| Compound | Space group | Functional | Bulk modulus [GPa] | observed |
|---|---|---|---|---|
| YRuGa2 | P21/m | r2SCAN | 107 | - |
| Sn6Nb6Sr | P6/mmm, #191 | r2SCAN | 115 | - |
| Co6TiZr5 | C2/m, #12 | r2SCAN | 136 | - |
| ZnPt9Cr2 | P4/mmm, #123 | r2SCAN | 237 | - |
| PtRuCrMo | Pmmm, #47 | r2SCAN | 240 | - |
| LaNiBC | P4/nmm | r2SCAN | 141 | - |
| In3AuLa2 | Pmm2, #25 | r2SCAN | 62 | - |
| Ir4RhNb5 | P4/mmm, #123 | r2SCAN | 267 | - |
| Ta2ZrC | Cmmm, #65 | r2SCAN | 188 | - |
| MgC2S2O6F6 | R-3, #148 | r2SCAN+rVV10 | 17 | - |
| BaYSe2F | P4/mmm | r2SCAN+rVV10 | 62 | - |
| MoYF6 | R-3, #148 | r2SCAN+U | 6 | - |
| rock-salt SnTe | Fm-3m | r2SCAN+rVV10 | 47 | bulk modulus = 37.8 GPa (isotropic average of measured elastic constants) |
| PtScGe | Pnma, #62 | r2SCAN | 148 | - |
| Rh6CrW | P4/mmm, #123 | r2SCAN | 269 | - |
| CrCsCl3 | C2/c, #15 | r2SCAN+U+rVV10 | 19 | - |
| Rh3CaC | Pm-3m, #221 | r2SCAN | 186 | - |
| Mn4SrS8 | R-3m, #166 | r2SCAN | 39 | - |
| Pt4Ni4Mn | I4/mmm, #139 | r2SCAN | 216 | - |
| Sb2Te3 | C2/m | r2SCAN+rVV10 | 26 | Sb2Te3 (R-3m): bulk modulus = 44.8 GPa (single crystal) |
| Ni2CrSi3 | Pmc21, #26 | r2SCAN | 193 | - |
| Ni5Ge | Cmme, #67 | r2SCAN | 211 | - |
| Ag3Pd2La2 | C2/m, #12 | r2SCAN | 82 | - |
| AlNi9Zr2 | P4/mmm, #123 | r2SCAN | 192 | - |
| GaZrRu2 | P4/mmm, #123 | r2SCAN | 206 | - |
| HfNi4Sn | F-43m | r2SCAN | 188 | - |
| Pt4Sr3Si4 | Immm, #71 | r2SCAN | 102 | - |
| MgMn2(BO3)2 | R3 | r2SCAN+U | 134 | - |
| Zn2AgBa2 | Amm2, #38 | r2SCAN | 24 | - |
| CaGe2S4 | Pnma, #62 | r2SCAN | 46 | - |
| EuIn2 | P63/mmc | r2SCAN | 44 | - |
| NbIrMgO6 | P42nm, #102 | r2SCAN | 194 | - |